Simulation summary

PBEsol predicts that ScGaGeSiO7 [P1, No. 1] has an electron effective mass of 0.44 m_e.
SevenNet-l3i5+D3(BJ) (machine-learned potential) predicts that HfSnS4 [P2/m, No. 10] (+3% equibiaxial strain in (100), other strain components zero) has an energy difference ΔE with respect to the unstrained lattice of 17.95 meV per atom and an average in-plane stress (σxx + σyy)/2 (tensile > 0) of 4.021 GPa.
In the lab, Be (P63/mmc) shows a shear modulus of 150 GPa (polycrystal), a Young's modulus of 303 GPa (298 K), a C11 of 292.3 GPa (hcp, single crystal), a C12 of 26.7 GPa (hcp, single crystal, 298 K) and a C13 of 14 GPa (single crystal, 300 K). PBE gives Be [P63/mmc, No. 194] an average DOS within approximately ±0.2 eV of the Fermi level of 0.067 states/eV per atom, a modulus of rigidity (Hill average) of 166.9 GPa, a Hill Young's modulus EH of 358.7 GPa, a C11 of 340.7 GPa, a C12 of 43.36 GPa and a C13 of 23.64 GPa.
PBEsol gives BiSb [R3m, No. 160] ((11-20) plane strained biaxially by +4.5%) a min. optical phonon freq. at Γ (imag. as negative) of 82.30 cm^-1.
When BaSi2 (P-3m1) is measured, the volume is 25.20 Å³/atom (diffraction). PET-OMat-S (machine-learned potential) gives SrSi2-type BaSi2 an average volume per atom of 25.9 Å^3/atom.
r²SCAN gives ZrSiC2 [P3m1, No. 156] a bulk modulus B0 of 167 GPa.
MACE-MPA-0 (machine-learned potential) predicts that KNa2PS4 [I-42m, No. 121] (cell parameters taken from KAg2PS4) has a min. optical phonon freq. at Γ (imag. as negative) of 33.86 cm^-1.
SevenNet-l3i5 (machine-learned potential) predicts that Pb2SnNbO6 [P4/mmm] has a C44 of 45.89 GPa.
PET-OMat-S (machine-learned potential) predicts that HfWNbN3 [Imm2, No. 44] (at 16 GPa) has an average volume per atom of 10.6 Å^3/atom.
PBEsol predicts that Ta2W3CN4 [Amm2, No. 38] (+1% uniaxial deformation along [001]) has a unit-cell parameter a of 2.846 Å, a b lattice parameter of 2.887 Å, a c-axis lattice parameter of 25.30 Å, a D_calc of 15.68 g/cc, an average nearest-neighbor distance ⟨dNN⟩ of 2.195 Å and a smallest first-neighbour distance of carbon of 2.194 Å.
PET-MAD-S 1.6 (machine-learned potential) predicts that Al2NAs [P3m1, No. 156] has an average volume per atom of 15.9 Å^3/atom.
WC predicts that W2Mo3N5 [P-6m2] (remark: doubtful: it includes the strain energy of another functional's geometry) has a ΔEf of -0.62 eV atom⁻¹.
PBE predicts that Cu2GaAlO4 [C2/m, No. 12] has a min. optical phonon freq. at Γ (imag. as negative) of 99.02 cm^-1.
AM05 predicts that CaGa2 [Fd-3m] has an average DOS within approximately ±0.2 eV of the Fermi level of 0.461 states/eV per atom.
PBEsol predicts that a 2D sheet of LiGaBr4 has an electron affinity χ of 4.95 eV.
Experimentally, ZnS (P63mc) has a volume of 19.81 Å³/atom (4-layer polytype, diffraction). PBE gives 4H-ZnS an average volume per atom of 20.2 Å^3/atom.
PBE predicts that SnSiO4 [Cmmm, No. 65] has a min. optical phonon freq. at Γ (imag. as negative) of 141.3 cm^-1.
PBE predicts that PbSnSSe [Pmm2, No. 25] has a unit-cell parameter a of 4.256 Å, a b lattice parameter of 6.037 Å, a c-axis lattice parameter of 4.300 Å, a D_calc of 6.566 g/cc, an average nearest-neighbor distance ⟨dNN⟩ of 2.901 Å and a smallest first-neighbour distance of tin of 2.894 Å.
PET-OMat-S (machine-learned potential) gives Ga2AlN3 [P3m1, No. 156] (-3% uniaxial deformation along [11-20]) an energy difference ΔE with respect to the unstrained lattice of 9.850 meV per atom and a uniaxial stress (tension positive) of -9.418 GPa.
PBE predicts that WTiO4 [Cmmm, No. 65] (+1.2% uniaxial deformation along [001]) has a first-shell O bond distance (max.) of 2.038 Å and a mean ε_trans of -0.368 %.
r²SCAN predicts that In2PSb [P3m1] has an average volume per atom of 30.2 Å^3/atom.
SevenNet-l3i5 (machine-learned potential) predicts that Sn2Zn3O5 [Imm2, No. 44] has a ΔEf of -1.18 eV atom⁻¹.
HSE06@PBE predicts that a 2D sheet of Pb2SSe has a calculated Eg^dir of 1.863 eV.
When CuInSe2 (I-42d) is measured, the highest zone-centre phonon is 212 cm⁻¹ (unpolarised far-infrared reflectivity). PBE predicts that CuInSe2 [C2/m, No. 12] (remark: without LO-TO splitting) has a top zone-centre optical mode of 162 cm^-1.